DFT results

M08-HX run on In4Al2Sb3As3 [P-4m2], -1.2% biaxial strain in the (001) plane finished: theoretical band gap E_g = 2.79 eV
LDA run on Pt2Ag3 [I4/mmm] finished: theoretical band gap E_g = 0.00 eV
GGA-PBEsol run on EuPtGe3 [I4mm], +2.25% shear strain between [100] and [001] finished: theoretical band gap E_g = 0.00 eV
rev-vdW-DF2 run on Zr2V2SSe7 [P3m1] finished: theoretical band gap E_g = 0.00 eV
HSE run on In4PAsSb2 [Fmm2] finished: theoretical band gap E_g = 0.24 eV
HSE run on Sr2GeO2Te2 [C2/m] finished: theoretical band gap E_g = 1.24 eV
TPSS run on WPt3 [P4/mmm] finished: theoretical band gap E_g = 0.00 eV
MN12-SX run on Sc3Au2In [P4/mmm] finished: theoretical band gap E_g = 0.00 eV
HSE run on Nb2WRe5 [Imm2] finished: theoretical band gap E_g = 0.00 eV
BLYP run on Ag4WO5 [I4/m], +2% biaxial strain in the (001) plane, other dimensions held finished: theoretical band gap E_g = 0.00 eV
HSE run on Ti4CoCu3 [I4mm], -1.6% biaxial strain in the (001) plane finished: theoretical band gap E_g = 0.00 eV
optPBE-vdW run on B2Al5P7 [R3m] finished: theoretical band gap E_g = 1.20 eV
DD-RSH-CAM run on Sc2S2Te [Immm] finished: theoretical band gap E_g = 1.77 eV
WC run on SiGe4 [R-3m] (remark: doubtful: the gap is so narrow that the bands may be crossed or inverted) finished: theoretical band gap E_g = 0.14 eV [measured: Ge0.8Si0.2 (diamond, random alloy, Fd-3m): band gap = 0.85 eV (300 K)]
PBE0 run on CdMnTe2 [R3m] (remark: not the ground state) finished: theoretical band gap E_g = 2.13 eV [measured: CdMnTe2 (alloy, F-43m): band gap = 2.2 eV (293 K, optical absorption edge)]
HSE run on SnGeSTe [Pm], +3% uniaxial strain along [010], other dimensions held finished: theoretical band gap E_g = 1.01 eV
r²SCAN run on Au4B4TeSSe6 [P1] finished: theoretical band gap E_g = 0.79 eV
rev-vdW-DF2 run on GaBiC [R-3m], on the lattice of GaBiO finished: theoretical band gap E_g = 0.00 eV
GGA-PBEsol run on LaPt2Pb2 [P4/nmm] finished: theoretical band gap E_g = 0.00 eV
PBEsol+D3 run on InBPSb [P3m1], -3.6% uniaxial strain along [1-100] finished: theoretical band gap E_g = 0.00 eV
HSE06@PBE run on In3GaTe4, two-dimensional crystal, +1.5% uniaxial strain along a shortest lattice vector, other dimensions held finished: theoretical band gap E_g = 1.77 eV
GGA-PBEsol run on Hg2Cd3S4Se [I-4m2] finished: theoretical band gap E_g = 0.23 eV
HSE run on Hf2ZrTiN4 [Pmmm] finished: theoretical band gap E_g = 0.00 eV
HSE06+D3(BJ) run on C10H12N2 [P21/c], at 0.5 GPa finished: theoretical band gap E_g = 4.99 eV
LAK run on KBaGeO3F [P-6m2] finished: theoretical band gap E_g = 3.07 eV
MS1 run on CuHgF5 [C2/m] finished: theoretical band gap E_g = 0.00 eV
LDA run on Sr2NiAuAl4 [Amm2], -3% biaxial strain in the (001) plane finished: theoretical band gap E_g = 0.00 eV
DD-RSH-CAM run on SrReF6 [R-3m], on the lattice of BaReF6 finished: theoretical band gap E_g = 8.06 eV
GFN1-xTB (tight binding) run on W4TeS7 [R3m] (remark: doubtful: it relaxed to a cell whose proportions differ from the given one's by over 8%) finished: theoretical band gap E_g = 1.27 eV
optB88-vdW run on TaNbC2 [P-6m2], at 20 GPa finished: theoretical band gap E_g = 0.00 eV
rSCAN run on Ni7Ge2Si2 [P3m1], at 9 GPa finished: theoretical band gap E_g = 0.00 eV
HSE run on Ti3Ir [P4/mmm] finished: theoretical band gap E_g = 0.00 eV [measured: Ti3Ir (Pm-3n): band gap = 0 eV (a metal, no gap)]